SnSi$_4$Ge$_3$C$_2$ (Imm2) by HSE06 -> volume per atom 17.2 Å3/atom
Hf3SnO8 (P-43m) by PBEsol -> volume per atom 10.9 Å3/atom
ordered Hf$_{0.5}$Ti$_{0.5}$Te$_3$ (Pm) by HSE06+D3(BJ) -> volume per atom 25.8 Å3/atom
ZnPb$_3$Se$_2$Te$_2$ (R3m) by OFR2 -> volume per atom 28.6 Å3/atom
Co-Sn compound CoSn$_2$ (Fm-3m), +0.5% equibiaxial strain in (001) by HSE06 -> volume per atom 19.1 Å3/atom [measured: unstrained CoSn2 (I4/mcm): volume = 18.42 Å³/atom (diffraction)]
lanthanum aluminum selenide LaAlSe$_2$ (Pmn2$_1$) by HSE06 -> volume per atom 24.2 Å3/atom
NaHS (P2$_1$/m) by CAM-B3LYP -> volume per atom 17.3 Å3/atom
SrWS4 (I41/a) by mBEEF -> volume per atom 27.5 Å3/atom
cadmium tin lead antimonide Cd$_2$SnPbSb$_4$ (I-4) by r2SCAN -> volume per atom 35.8 Å3/atom
Ta-Pt-In compound TaPtIn (F-43m) by r2SCAN -> volume per atom 20.1 Å3/atom
tungsten antimonide WSb$_2$ (I4/mcm) by OFR2 -> volume per atom 20.7 Å3/atom
iridium silicide Ir$_2$Si (Fm-3m) by PBEsol -> volume per atom 14.6 Å3/atom
C15 CuBe$_2$ by LDA -> volume per atom 8.4 Å3/atom
La2Si3 (Imm2) by rSCAN -> volume per atom 25.1 Å3/atom
GeSb$_2$Se$_2$Te$_2$ (R-3m) by r2SCAN+SOC -> volume per atom 27.3 Å3/atom
Al$_2$NP (Pmn2$_1$), under 12 GPa by r2SCAN -> volume per atom 13.4 Å3/atom